{"formula": "ThCr2Si2-type LaCo2P2", "sg": "I4/mmm", "xc": "PBEsol", "average volume per atom [A^3/atom]": 15.4}
{"formula": "WRu2Zn", "sg": "Fm-3m", "case": "at 10 GPa", "xc": "HISS", "near-Fermi-level density of states (DOS, window half-width ≈ 0.2 eV) [states/eV per atom]": 0.046}
{"formula": "calcite calcium carbonate", "sg": "R-3c", "xc": "HSE06", "calculated energy gap [eV]": 7.11}
{"formula": "wurtz-stannite Ag2ZnSiS4", "xc": "r²SCAN+D4", "direction-averaged hole mass mh (harmonic mean) [m_e]": 1.034}
{"formula": "mercuric cyanamide", "sg": "P21/c", "case": "-2.4% uniaxial strain along [001]", "xc": "r²SCAN+rVV10", "lattice constant a [Å]": 5.474, "lattice parameter b [Å]": 7.026, "unit-cell edge length c [Å]": 6.562, "crystal density [g/cm3]": 6.737, "mean nearest-neighbour distance [Å]": 1.435, "shortest N–X distance (X in the first shell) [Å]": 1.187, "experiment": "HgCN2 (P21/c): a = 5.552 Å (diffraction by Liu et al., on the paper's own axes)"}
{"formula": "NaHTe", "sg": "C2", "xc": "r2SCAN", "remark": "doubtful", "calculated minimum vertical band gap [eV]": 2.944}
{"formula": "rubidium cadmium trichloride", "sg": "P63/mmc", "case": "+0.75% biaxial strain in the (10-10) plane", "xc": "PBEsol", "strain energy [meV/atom]": 0.323, "average of the two in-plane principal stresses (tension taken as positive) [GPa]": 0.240}
{"formula": "Rb2HSeI", "sg": "P21/m", "xc": "HSE06", "calculated minimum vertical band gap [eV]": 4.014}